According to HSE06 hybrid DFT, AsBaPt$_2$ [I-42d, tetragonal] has an average volume per atom of 27.7 A^3/atom.

At the TM level, AlAs$_5$Ga$_2$In$_2$ [R3m, rhombohedral] shows an average volume per atom of 24.7 A^3/atom.

At the r2SCAN+SOC level, HfNi$_6$Sb [P4/mmm, tetragonal] shows an average volume per atom of 12.6 A^3/atom.

At the PET-OMat-S (machine-learned potential) level, In3GaPSb3 [Pm] shows an average volume per atom of 32.3 A^3/atom.

At the vdW-DF level, CuTa [P-6m2, hexagonal] shows an average volume per atom of 16.0 A^3/atom.

At the TM level, Cs2Na2Mg4As3P [I4mm] (at 8 GPa) shows an average volume per atom of 22.5 A^3/atom.

According to GGA-PBEsol, CoSn [P2$_1$/m, monoclinic] (remark: doubtful: it relaxed to a cell whose proportions differ from the given one's by over 8%) has an average volume per atom of 15.6 A^3/atom.

At the r2SCAN meta-GGA level, Cd$_3$HgTe$_4$ [Pmm2, orthorhombic] shows an average volume per atom of 35.3 A^3/atom.

According to mBEEF, Al$_3$Ge$_2$PtZr$_3$ [P-62m, hexagonal] has an average volume per atom of 17.3 A^3/atom.

At the LAK level, Al$_2$AuZr [P4/mmm, tetragonal] shows an average volume per atom of 17.8 A^3/atom.

At the MS0 level, As$_2$Mn$_2$Sr [P-3m1, trigonal] (remark: not the ground state; doubtful: it relaxed to a cell whose proportions differ from the given one's by over 8%) shows an average volume per atom of 24.2 A^3/atom.

At the GFN1-xTB (tight binding) level, Cu$_8$Ru [I4/mmm, tetragonal] (pressure: 12 GPa) shows an average volume per atom of 12.5 A^3/atom.

Measurements on TiPd3 (Pm-3m) find a volume of 13.94 Å³/atom (diffraction). At the EAM (force field) level, L12 TiPd3 [Pm-3m] shows an average volume per atom of 15.7 A^3/atom.

According to SevenNet-0 (machine-learned potential), As$_3$Mg$_2$Sb [C2, monoclinic] has an average volume per atom of 26.3 A^3/atom.

At the BLYP level, KLiO$_6$Ta$_2$ [Fm-3m, cubic] shows an average volume per atom of 13.0 A^3/atom.

At the DFT-LDA level, AgIn$_3$IrTi$_3$ [P-6, hexagonal] shows an average volume per atom of 17.5 A^3/atom.

According to HSE06 hybrid DFT, Hf2Ti2P [P-3m1] has an average volume per atom of 19.2 A^3/atom.

According to GGA-PBEsol, HgAl2Se2Te2 [C2] has an average volume per atom of 28.5 A^3/atom.

At the r2SCAN meta-GGA level, Au$_2$Y$_3$Zn [P4/mmm, tetragonal] shows an average volume per atom of 22.9 A^3/atom.

At the SevenNet-l3i5 (machine-learned potential) level, Li6PO5Br [F-43m] shows an average volume per atom of 11.4 A^3/atom.

According to r2SCAN meta-GGA, Cd$_2$Ge$_2$P$_3$Sb [C2, monoclinic] has an average volume per atom of 24.5 A^3/atom.

At the r2SCAN meta-GGA level, Ga$_2$SiTe [I-42d, tetragonal] (under uniaxial strain of +1% in the [001] direction) shows an average volume per atom of 25.9 A^3/atom.

At the GGA-PBEsol level, Al$_2$FeIr$_2$PdTi$_2$ [P-4m2, tetragonal] ((001) in-plane biaxial strain of -2%) shows an average volume per atom of 13.6 A^3/atom.

At the MS0 level, F$_2$SeTh [Pmmn, orthorhombic] shows an average volume per atom of 17.3 A^3/atom.

According to SevenNet-l3i5 (machine-learned potential), BiCdEuK$_2$Sb [I2$_1$2$_1$2$_1$, orthorhombic] has an average volume per atom of 37.6 A^3/atom.

In the lab, GdAlO3 (Pnma) shows a volume of 10.38 Å³/atom (295 K, diffraction). At the PBEsol+U+D4 level, GdAlO3 [R-3c] shows an average volume per atom of 10.1 A^3/atom.

According to r2SCAN meta-GGA, Co$_9$MoV$_2$ [P-3m1, trigonal] has an average volume per atom of 10.7 A^3/atom.

At the HSE06 hybrid DFT level, BBaCuSe$_3$ [C2/m, monoclinic] (pressure: 2 GPa) shows an average volume per atom of 23.7 A^3/atom.

According to r2SCAN+SOC, TaV$_3$ [Fm-3m, cubic] has an average volume per atom of 14.5 A^3/atom.

According to GGA-PBEsol, MoNbTiZn [P4mm, tetragonal] has an average volume per atom of 15.6 A^3/atom.

At the r2SCAN meta-GGA level, Mg$_3$O$_7$Zn$_4$ [R3m, rhombohedral] ((0001) in-plane biaxial strain of +2%) shows an average volume per atom of 12.1 A^3/atom.

According to PET-OMAD-S+D3(BJ) (machine-learned potential), SSeSi [I2$_1$2$_1$2$_1$, orthorhombic] (remark: doubtful: it relaxed to a cell whose proportions differ from the given one's by over 8%) has an average volume per atom of 21.7 A^3/atom.